First-principles data

(101) MnAu4Ag surface (P4/mmm, #123), thickness t = 9.4 Å; HSE06 (remark: not the ground state); largest on-site spin moment: 4.516 μ_B
(100) Mn3Al2B2 surface (Cmmm, #65), thickness t = 5.7 Å; mTASK (remark: doubtful: the cells may differ in a second way, such as a distortion that only some of them made, so their differences needn't come from the stated change); largest on-site spin moment: 4.120 μ_B
K2MnI2Cl4 (I4/mmm, #139); HSE06; largest on-site spin moment: 3.448 μ_B
Ac2VAlO6 (Fm-3m, #225); r2SCAN; largest on-site spin moment: 1.621 μ_B
KFeCr2O8 (C2/m, #12); r2SCAN+rVV10 (remark: not the ground state); largest on-site spin moment: 3.974 μ_B
(10-10) CoO surface (P63mc, #186), thickness t = 14.9 Å; r2SCAN (remark: not the ground state); largest on-site spin moment: 2.620 μ_B
In6P2As3Sb (P-4m2, #115), neutral indium on the arsenic site (In(As)) (site 2 of 2), 24-atom supercell; LDA; largest on-site spin moment: 0.000 μ_B
NpO2 (Fm-3m), (110) surface, 9.4 Å film; HISS; largest on-site spin moment: 2.668 μ_B
Cr2Si2O7 (C2/m, #12); r2SCAN (remark: not the ground state); largest on-site spin moment: 2.598 μ_B
Cs4LiNi5S8 (Cm, #8), pair in the far arrangement; r2SCAN+rVV10; largest on-site spin moment: 0.289 μ_B
MgMnHfSe4 (Imma, #74); r2SCAN+rVV10; largest on-site spin moment: 4.500 μ_B
ordered TiBr0.5I2.5 (Amm2, #38); r2SCAN+D3(BJ)-ATM (remark: doubtful: the cell's symmetry or starting geometry may have kept it from a lower structure); largest on-site spin moment: 0.924 μ_B
Co2Ni3Al2 (C2/m), (100) surface, 11.2 Å film; HISS (remark: doubtful: the cells may be in different spin or electronic states, so their differences needn't come from the stated change); largest on-site spin moment: 1.919 μ_B
NpOS (P4/nmm); HSE06; largest on-site spin moment: 2.708 μ_B
MnAu3, (0001) surface slab, ~9 Å thick, outermost Au replaced by Cu; PBEsol; largest on-site spin moment: 4.231 μ_B
CuAsF5 (C2/c, #15), free-standing 2D crystal, thickness of 2 layers; LDA (remark: not the ground state); largest on-site spin moment: 0.000 μ_B
Ti4CrC2N3 (R3m, #160), nitrogen-site sulfur (S(N)) (site 1 of 3), 1 out of 12; HISS; largest on-site spin moment: 2.615 μ_B
(110) Y2NiF8 surface (C2/m, #12), thickness t = 11.0 Å; r2SCAN+rVV10; largest on-site spin moment: 1.749 μ_B
Li2EuGeS4 (I-42m), (100) surface, 9.7 Å film; r2SCAN; largest on-site spin moment: 6.909 μ_B
FeBiO4 (Cmmm, #65); HSE12; largest on-site spin moment: 4.270 μ_B
Pt4Ag, (101) surface slab, ≈10-Å-thick layer, film plane {531} in the underlying cubic frame, outermost Pt exchanged for Rh; BEEF-vdW (remark: doubtful); largest on-site spin moment: 0.681 μ_B
Zn2Cr3AlSe8 (R-3m, #166); PBEsol; largest on-site spin moment: 2.735 μ_B
SrH2S2 (P-3m1), neutral H vacancy, 45-atom cell; SCAN+rVV10 (remark: doubtful: differences from other cells or methods may come from unequal k-meshes, smearings or other settings); largest on-site spin moment: 0.501 μ_B
Ru4Ir5Co3 (P3m1, #156); PBEsol; largest on-site spin moment: 1.411 μ_B
MnHfF6 (R-3); MS-B86bl; largest on-site spin moment: 4.648 μ_B
Ag2MnCr2S6 (C2/m, #12); PBEsol+SOC; largest on-site spin moment: 3.033 μ_B; magnitude of the largest atomic orbital magnetic moment: 0.025 μ_B
C3N (Cmmm, #65), neutral carbon vacancy defect (Vac(C)) (site 1 of 2), 32-atom supercell; sX-LDA (remark: doubtful: differences from other cells or methods may come from unequal k-meshes, smearings or other settings); largest on-site spin moment: 0.696 μ_B
NiWO4 (P2/c); r2SCAN (remark: not the ground state); largest on-site spin moment: 1.647 μ_B; vs observed: ordered moment 2.25 μB (single crystal, for Ni, single-crystal neutron diffraction)
BaTiNiAs2, (100) surface slab, slab thickness of about 12 Å; PBEsol; largest on-site spin moment: 0.499 μ_B
NaTl2MnCl6 (I4/m, #87); GAM; largest on-site spin moment: 3.910 μ_B
(110) V2Cr2GaSe8 surface (Imm2, #44), thickness t = 10.1 Å; r2SCAN+rVV10; largest on-site spin moment: 2.996 μ_B
VGeO4 (I41md, #109); PBEsol; largest on-site spin moment: 0.782 μ_B